First-principles data

Compound & Symmetry & Method & Atomic volume [Å³/atom] & experiment \\
\hline
In6Hf3Zr6N13 & P2/m & DFT-PBEsol & 14.9 & - \\
Hg2CdTe2S & Cmc21 & r2SCAN+rVV10 & 31.2 & - \\
HfVN2 & I41/amd & DFT-r2SCAN & 10.7 & - \\
Sr16Sn7TeO32 & P2/m & r2SCANh & 14.9 & - \\
tetragonal CaTiO3 & - & r2SCAN+rVV10 & 11.1 & volume 11.76 Å³/atom (298 K, diffraction) \\
Ta2WN3 & P-62m & DFT-r2SCAN & 11.2 & - \\
ThCd3P2Se2 & R3m & r2SCAN+rVV10 & 27.1 & - \\
Zn2In2GaAs3Te2 & P1 & r2SCAN+rVV10 & 26.9 & - \\
GaClF2 & P-1 & HSE06+D3 & 17.9 & - \\
La2MgHfO6 & P21/c & DFT-r2SCAN & 13.2 & - \\
HfPt5Sn & P4/mmm & DFT-r2SCAN & 17.5 & - \\
BiAuTe3Cl & P-3m1 & r2SCAN+D4 & 30.1 & - \\
NiCr3Ru4(BO3)8 & R-3 & DFT-r2SCAN & 8.9 & - \\
SrV4O8 & C2/m & r2SCAN+U & 13.6 & - \\
Pt5Ag3Ga2 & P-6m2 & revTPSS & 16.7 & - \\
ZnBeSiO4 & R3 & DFT-HSE06 & 10.5 & - \\
SiTeS & P21/c & r2SCAN+rVV10 & 29.1 & - \\
CuMg9O10 & C2/m & r2SCAN+U & 9.3 & - \\
tetragonal chalcocite (Cu2S) & - & DFT-r2SCAN & 14.6 & volume 15.02 Å³/atom (diffraction) \\
InZr3N2 & P63/mmc & DFT-r2SCAN & 15.6 & - \\
Mg8Hf3BiN2 & P-3m1 & DFT-PBEsol & 19.8 & - \\
AgFe2SnSe6 & P-1 & DFT-PBEsol & 18.3 & - \\
BaCaAl4Si4O16 & P-3 & r2SCAN+rVV10 & 13.6 & - \\
FeCoSb & I4/m & DFT-r2SCAN & 17.9 & - \\
K2Cd2AsI3 & P-4m2 & r2SCAN+rVV10 & 36.3 & - \\
Ho3Er3Ta4B20 & P6/mmm & DFT (LDA) & 10.1 & - \\
Mg7Hg6ReTe14 & R3 & r2SCAN+rVV10 & 33.8 & - \\
orthorhombic TiNiSi & Pnma & DFT-r2SCAN & 12.9 & volume 13.19 Å³/atom (diffraction) \\
Y5Mo2O12 & C2/m & DFT-r2SCAN & 13.2 & volume 13.10 Å³/atom (diffraction) \\
TaAsO4 & Pmna & DFT-r2SCAN & 14.0 & - \\
Ta3Co2Ga2 & I4/mmm & DFT-r2SCAN & 15.1 & - \\
BaLa2NiO5 & P-421m & r2SCAN+U+rVV10 & 15.2 & - \\